Sr2Np2O7 (P21/m) | r2SCAN meta-GGA (remark: without LO-TO splitting) | top optical phonon: 685 cm⁻¹
Ni2SrTeO6 (R3) | r²SCAN+U (remark: without LO-TO splitting) | top optical phonon: 711 cm⁻¹
La4CoO8 (C2/c) | r²SCAN+U (remark: has imaginary modes; without LO-TO splitting) | top optical phonon: 666 cm⁻¹
VKOF4 (P21/c) | r2SCAN meta-GGA (remark: without LO-TO splitting) | top optical phonon: 1074 cm⁻¹ [expt.: highest zone-centre phonon 1019 cm⁻¹ (Raman)]
PbTe2 (Pa-3) | r²SCAN+rVV10 (remark: without LO-TO splitting) | top optical phonon: 183 cm⁻¹
NbRhO4 (I41md) | r2SCAN meta-GGA (remark: without LO-TO splitting) | top optical phonon: 812 cm⁻¹
Zr6Rh7Al16 (Fm-3m) | r2SCAN meta-GGA (remark: has imaginary modes; without LO-TO splitting) | top optical phonon: 385 cm⁻¹
Mn3C (Pnma) | r2SCAN meta-GGA (remark: without LO-TO splitting) | top optical phonon: 579 cm⁻¹
Nb3Tl2Br9 (C2/m) | r²SCAN+rVV10 (remark: without LO-TO splitting) | top optical phonon: 290 cm⁻¹
W3Ni3C (Fd-3m) | r2SCAN meta-GGA (remark: without LO-TO splitting) | top optical phonon: 631 cm⁻¹
FeCaTeO6 (P-31c) | r²SCAN+U (remark: Force constants that were fitted to randomly displaced supercells do give a clearly imaginary mode, which these waves may have missed; without LO-TO splitting) | top optical phonon: 725 cm⁻¹
W2CrTe2Se4 (Pc) | r²SCAN+rVV10 (remark: without LO-TO splitting) | top optical phonon: 303 cm⁻¹
GeSi2Se6 (C2/c) | r²SCAN+rVV10 (remark: without LO-TO splitting) | top optical phonon: 464 cm⁻¹
AuY2O4 (I4/mmm) | r2SCAN meta-GGA (remark: has imaginary modes; without LO-TO splitting) | top optical phonon: 711 cm⁻¹
C9H6N12S4Zn4 (R3m) | r²SCAN+rVV10 (remark: without LO-TO splitting) | top optical phonon: 3251 cm⁻¹
LiErS2 (R-3m) | r2SCAN meta-GGA (remark: without LO-TO splitting) | top optical phonon: 293 cm⁻¹